compound  symmetry  case  theory  remark  ω_max(Γ) [cm^-1]  measured
SnTaHfSe6  P3m1  -  r²SCAN+D3(BJ)  without LO-TO splitting  275  -
A15 PtMo3  Pm-3n  -  PBEsol  without LO-TO splitting  263  -
MgZrRu4  F-43m  -  MACE-MPA-0 (machine-learned potential)  without LO-TO splitting  235  -
Sc2Ge  P4/nmm  -  PBEsol  without LO-TO splitting  275  -
Zn2P  Fm-3m  -  PBEsol  without LO-TO splitting  180  -
SnAg2LaGe  I4mm  -  PET-OMat-S (machine-learned potential)  without LO-TO splitting  211  -
NiAs-type ScTe  -  ε_biax = -2% in the (11-20) plane  r2SCAN  without LO-TO splitting  226  -
zincblende MgS  -  -  r2SCAN  without LO-TO splitting  339  MgS (Fm-3m): highest zone-centre phonon = 240 cm⁻¹ (infrared spectroscopy)
AlRbCs2F6  Fm-3m  -  r2SCAN  without LO-TO splitting  562  -
Bi2In4Sr  C2/m  -  PET-OMAD-S (machine-learned potential)  without LO-TO splitting  130  -
Ru2CoAl4  R-3m  -  PBEsol  without LO-TO splitting  351  -
AgLaBaS3  Cmcm  uniaxial [001] strain of +1.5%  r2SCAN  without LO-TO splitting  265  -
ordered MgS0.2Se0.8  Immm  -  PET-OMat-S (machine-learned potential)  without LO-TO splitting  306  -
BiTa2K3O9  P-3m1  ε_biax = +1.5% in the (0001) plane  MACE-MPA-0 (machine-learned potential)  without LO-TO splitting  785  -
gamma-GaSe  R3m  +2% uniaxial strain along [1-100], other dimensions held  r²SCAN+D3(BJ)  without LO-TO splitting  306  unstrained GaSe (γ, R3m): highest zone-centre phonon = 307.4 cm⁻¹ (single crystal, 298 K, A1 mode, Raman scattering)
ordered Sn0.75Si0.25O2  Immm  -  PBEsol  without LO-TO splitting  797  -